* In2Ge2O7 (indium germanate) (Fd-3m, No. 227): r2SCANh static permittivity 19.5
* FeTiO3 (ferrous titanate) (P-1, No. 2): r2SCAN+U, with HSE06's ε∞ static permittivity 20.4
* wurtsalt ZnZrN2 (P3m1): DFT (r2SCAN) static permittivity 36.8
* LiNbO3-type zinc metatitanate: r2SCANh static permittivity 32.6 [experiment: ZnTiO3 (R-3): static permittivity 19 (microwave dielectric resonator)]
* MgFeGaO4 (Imma, No. 74): r2SCAN, with HSE06's ε∞ static permittivity 12.9
* BaCu2SnS4 (copper barium tin sulfide) (P3121, No. 152): r2SCAN+rVV10 static permittivity 11.4
* Mg2HgS3 (Fdd2, No. 43): r2SCAN+rVV10 static permittivity 9.2
* MgMo2O4 (Fd-3m, No. 227): r2SCAN+U+rVV10, with HSE06's ε∞ static permittivity 9.3
* tetradymite (Bi2Te2S): r2SCAN+D4 static permittivity 60.5
* orthorhombic magnesium germanium nitride: DFT (r2SCAN) static permittivity 8.7
* Ba3SiO5 (tribarium silicate) (I4/mcm, No. 140): r2SCAN0 static permittivity 20.6
* Na3PO4 (tribasic sodium phosphate) (Pmn21, No. 31): DFT (r2SCAN) static permittivity 4.5
* wakefieldite (yttrium orthovanadate): PBE0 static permittivity 11.4 [experiment: static permittivity 11.03 (polycrystal, microwave TE01δ resonator)]
* Sc6WO12 (R-3, No. 148): DFT (r2SCAN) static permittivity 30.1
* BaZnO2 (barium zincate) (P3121, No. 152): PBE0 static permittivity 13.7
* zinc-blende aluminum arsenide: HSEsol static permittivity 10.1 [experiment: static permittivity 10.1 (zincblende, 298 K)]